DFT results

Q: What does GGA-PBE give for Mg2PdO4 [Imma, #74]?
A: The volume is 11.3 Å³/atom.

Task: estimate the r²SCAN result for Cu4TiSe4 [P-43m, #215].
Answer: volume 19.7 Å³/atom

Task: estimate the r²SCAN result for TlPt2O4 [P-1].
Answer: volume 12.9 Å³/atom

Task: estimate the r2SCAN+rVV10 result for CsOH (cesium hydroxide) [Cmc21, #36].
Answer: volume 17.8 Å³/atom

Q: What does r²SCAN give for VO [Amm2]?
A: The volume is 9.7 Å³/atom.
Measurements on VO (Fm-3m) find a volume of 8.57 Å³/atom (diffraction).

Q: What does GGA-PBE give for LiTcO4 (lithium pertechnetate) [P63mc, #186]?
A: The volume is 25.5 Å³/atom.

Q: What does r2SCAN+rVV10 give for CaPdF4 [I4/mcm, #140] (no spin)?
A: The volume is 13.2 Å³/atom.

Q: What does r2SCAN+U give for MgFeMo2O8 [C2/m, #12]?
A: The volume is 13.6 Å³/atom.